{"formula": "MgZnO2", "sg": "Cmmm", "case": "at 4.5 GPa", "xc": "rigid-ion Morse (force field)", "V/N [A^3/atom]": 11.9}
{"formula": "PdP2", "sg": "C2/c, monoclinic", "case": "-2.4% uniaxial strain along [001]", "xc": "r2SCAN meta-GGA", "V/N [A^3/atom]": 16.6}
{"formula": "VTaP2", "sg": "Pmc21, orthorhombic", "xc": "N12", "V/N [A^3/atom]": 13.8}
{"formula": "HfZr4TiSn2", "sg": "C2/m, monoclinic", "xc": "PET-OMat-S (machine-learned potential)", "V/N [A^3/atom]": 21.6}
{"formula": "Na4BeAs2", "sg": "R-3m, rhombohedral", "xc": "DFT (PBEsol)", "V/N [A^3/atom]": 24.8}
{"formula": "GaAl3P3As", "sg": "Amm2, orthorhombic", "xc": "DFT (PBEsol)", "V/N [A^3/atom]": 21.0}
{"formula": "W3Al", "sg": "Pm-3n, cubic", "xc": "TM", "V/N [A^3/atom]": 15.3}
{"formula": "Zn3Hg2Te5", "sg": "R3m, rhombohedral", "xc": "HSE06 hybrid DFT", "V/N [A^3/atom]": 31.5}
{"formula": "Ba2TiTaO6", "sg": "Fm-3m", "xc": "TPSS", "V/N [A^3/atom]": 13.4}
{"formula": "InGa3As2Sb2", "sg": "R3m, rhombohedral", "case": "+3% biaxial strain in the (11-20) plane", "xc": "r2SCAN0+SOC", "V/N [A^3/atom]": 28.0}
{"formula": "Pt2InF8", "sg": "C2/m, monoclinic", "xc": "rVV10", "remark": "doubtful: two programs disagree under rVV10", "V/N [A^3/atom]": 14.6}
{"formula": "WAlO4", "sg": "C2/m, monoclinic", "xc": "DFT (PBEsol)", "V/N [A^3/atom]": 9.9, "lab value": "volume = 9.78 Å³/atom (diffraction)"}
{"formula": "Cd4Se3Te", "sg": "Pm, monoclinic", "xc": "TM", "V/N [A^3/atom]": 29.9}
{"formula": "Ti2SiO", "sg": "R3m, rhombohedral", "xc": "r2SCAN meta-GGA", "V/N [A^3/atom]": 12.2}
{"formula": "ZrSn2S2Se4", "sg": "P3m1", "xc": "rVV10", "V/N [A^3/atom]": 25.5}
{"formula": "Ga4Al2N4SbP", "sg": "Cm, monoclinic", "case": "-1.5% biaxial strain in the (100) plane", "xc": "PET-OMat-S (machine-learned potential)", "V/N [A^3/atom]": 14.7}
{"formula": "Cu2ZnSnS4", "sg": "I-4", "case": "+1% uniaxial strain along [001]", "xc": "HSE12s", "V/N [A^3/atom]": 20.4, "lab value": "unstrained Cu2ZnSnS4 (I-4): volume = 20.02 Å³/atom (293 K, diffraction)"}
{"formula": "Rh2ZnIn", "sg": "P4/mmm, tetragonal", "xc": "DFT-LDA", "V/N [A^3/atom]": 14.4}
{"formula": "Pt2RhCu3", "sg": "P4/mmm, tetragonal", "xc": "HISS", "V/N [A^3/atom]": 13.5}
{"formula": "Ti6O", "sg": "P-31m, trigonal", "case": "+2.4% uniaxial strain along [0001]", "xc": "HSE06 hybrid DFT", "V/N [A^3/atom]": 15.3, "lab value": "unstrained Ti6O (P-31m): volume = 15.43 Å³/atom (diffraction)"}
{"formula": "RbKAu2SeS", "sg": "Amm2, orthorhombic", "case": "-1% biaxial strain in the (001) plane", "xc": "r2SCAN meta-GGA", "V/N [A^3/atom]": 30.0}
{"formula": "PdTe", "sg": "R3m, rhombohedral", "xc": "HSEsol", "V/N [A^3/atom]": 21.7, "lab value": "PdTe (P63/mmc): volume = 21.17 Å³/atom (diffraction)"}
{"formula": "MgCdS2", "sg": "R3m, rhombohedral", "case": "+0.5% uniaxial strain along [0001]", "xc": "revTPSS", "V/N [A^3/atom]": 24.3}
{"formula": "TlCu2InCl6", "sg": "R-3, rhombohedral", "case": "at 2 GPa", "xc": "DFT (PBEsol)", "V/N [A^3/atom]": 24.3}